Calculated properties

With HSE06, we obtain for MgBe2As2 (space group P-3m1) a calculated energy gap of 0.99 eV.
With DD-r²SCANH, we obtain for Al4SiC4 (space group P63mc, hexagonal) a calculated energy gap of 2.24 eV. Measurements on Al4SiC4 (P63mc) find a band gap of 2.5 eV (hexagonal wurtzite-type Al4SiC4, phase modulated spectroscopic ellipsometry).
With HSE06, we obtain for tin disulfide (space group R-3m, rhombohedral) a calculated energy gap of 2.26 eV. Experiment gives SnS2 (P-3m1) a band gap of 2.2 eV (298 K, direct).
With HSE06, we obtain for TeSeBr (space group P-1) a calculated energy gap of 0.23 eV.